{"compound": "anatase titania", "space_group": "I41/amd", "system": "biaxially strained by -1.6% in the (001) plane", "method": "PBEsol", "volume [Å³ per atom]": 11.3, "experiment": "unstrained TiO2 (I41/amd): volume 11.17 Å³/atom (diffraction)"}
{"compound": "ordered Al0.5In0.5P0.5Sb0.5", "space_group": "Cm", "method": "HISS", "calculated band gap [eV]": 1.60}
{"compound": "ScNbO4", "space_group": "Cmc21", "method": "DD-r2SCANH", "calculated band gap [eV]": 5.28, "experiment": "ScNbO4 (monoclinic wolframite-type, P2/c): band gap 4.8 eV (powder, UV-vis diffuse reflectance)"}
{"compound": "ordered GaTe0.5S0.5", "space_group": "P-3m1", "system": "+4.5% shear deformation between [1-100] and [0001]", "method": "GW (G0W0 from PBEsol)", "calculated band gap [eV]": 1.49}